First-principles data

ordered Ga₀.₂₅In₀.₇₅As (P2/m), at 3 GPa
functional: r2SCAN+SOC
calculated band gap: 0.00 eV
observed: Ga0.25In0.75As (alloy, F-43m) at ambient pressure: band gap 0.57 eV (13 K, photoluminescence)